Within our DFT code (PBEsol), SiC: 4H-SiC with 2 C, 1 F and 1 N added, in charge state +1, structure cb4c1b is found to have an E_rel (start = 0) of -5.05 eV.
a contact with 2 atomic layers of MgS sandwiched between Au and InP(110) was studied in our DFT code (r²SCAN), where its n-type Schottky barrier height equals 1.05 eV.
GaSe doped to 10^19 cm⁻³ with cadmium and grown at 900 °C with the anion chemical potential a fraction 1 of the way from the anion-poor to the anion-rich limit was studied in HSE06 defect energies in mass action, where its log₁₀ of the hole density in cm⁻³ equals 16.13.
ballistically displaced Sn in AlAs subjected to −1.5% strain was studied in VASP (LDA), where its threshold energy for atomic displacement equals 13.1 eV, its critical electron energy for knock-on displacement equals 480 keV, its FP formation energy equals 6.29 eV and its ΔV_rel of the defect pair equals -4.43 Å³.
Within BEEF-vdW, a H_i center in AuCu3-type MgPd3 is found to have a H–host binding energy for a single guest atom of 0.18 eV, a V(host + one H atom) − V(host) of 2.4 Å³ and a change in total magnetization of the cell upon insertion of one H atom of 0.00 Bohr magnetons.
Within r²SCAN+rVV10, EuPb2Sb2 [P-3m1] is found to have an E_compound − E_competing phases of 24 meV per atom and a D(EF) of 0.12 per eV per atom.
SiO2: α-quartz with 2 C, 1 O and 2 H added, structure 90395c was studied in our DFT code (PBEsol), where its E_rel (start = 0) equals -5.57 eV.
RbAcTiO4 [P4/nmm] was studied in DFT (r2SCAN), where its clamped-ion permittivity ε∞ computed with the r2SCAN functional equals 4.13.
Within our DFT code (PBEsol), Si: silicon with 2 Pd and 1 H added, in charge state −1, structure 736fd6 is found to have an E_rel (start = 0) of -0.35 eV.
Within DFT (r2SCAN), Ni4GeSi [Pmn21] is found to have an enthalpy of formation of -0.39 eV/atom.
Within our DFT code (r²SCAN), ZnTe doped to 10^19 cm⁻³ with phosphorus and grown at 800 °C with the anion chemical potential a fraction 0.35 of the way from the anion-poor to the anion-rich limit is found to have a log₁₀ of the hole density in cm⁻³ of 19.00, an acceptor binding energy of 0.0447 eV and a chemical-potential supersaturation of -0.483 eV.
Ba2SrBr6 [Immm] was studied in r²SCAN+rVV10, where its magnetic moment equals 0.00 μ_B/atom.
Within r²SCAN+rVV10, NaAg2TaS4 [Fmm2] is found to have a crystallographic density Dx of 5.16 g/cm3 and a cohesive energy Ec of 4.31 eV/atom.
Within r²SCAN+rVV10, the (210) surface of Y2MgOs [Fm-3m] is found to have a work function φ of 3.28 eV.
Within HSE (33% exact exchange) defect energies in mass action, MgTe incorporating 17% ZnTe and 10^15.8 nitrogen atoms per cm³, grown at 700 °C with anion share 0.7 under a hydrogen pressure of 10^0 bar and subsequently heat-treated at 600 °C is found to have a log₁₀ of the hole density in cm⁻³ of 15.66.
a contact with 2 atomic layers of MgSe sandwiched between Rh and InP(110) was studied in our DFT code (PBE), where its n-type Schottky barrier height equals 0.743 eV, its log10 of the midgap density of states equals 13.00 per eV and cm² and its ideal work of adhesion equals 0.928 J/m².
Within DFT (r2SCAN), PrZrN2 [R-3m] is found to have a crystallographic density Dx of 7.50 g/cm3, an E_compound − E_competing phases of -8 meV per atom and a D(EF) of 0.25 per eV per atom.
In experiments on Sr2InTaO6 (P21/c), the band gap is 3.84 eV (powder, diffuse reflectance). Within DD-r²SCANH with spin-orbit coupling, double perovskite Sr2InTaO6 is found to have a theoretical band gap of 6.93 eV.
Within DFT (r2SCAN), UPt2Si2 [P4/nmm] is found to have a magnetic moment of 0.00 μ_B/atom.
Within VASP (PBEsol with hybrid band edges), GaN, doped with 10^17 cm⁻³ Mg, grown at 1350 °C with anion share 1 and 10^−2 bar of hydrogen, annealed at 800 °C (remark: hydrogen from H2 or its compound with the anion, whichever gives it the lower chemical potential) is found to have an acceptor binding energy of 0.529 eV.
La2Pr2O4Se3 [Amm2] was studied in hybrid DFT (HSE06) (remark: 4f levels left out), where its theoretical minimum direct energy gap equals 2.38 eV.
TlAl4As3S2 [P-4m2] was studied in r²SCAN+rVV10, where its theoretical minimum direct energy gap equals 1.46 eV.
the Ba center in 10-nm-thick Ga19In17N36 was studied in HSE06 with charge correction, with the valence edge from PBE+U shifted to HSE06, where its defect level above the VBM equals 1.075 eV.
BaPdP [P21/c] was studied in DFT (r2SCAN), where its volume equals 25.3 A^3/atom.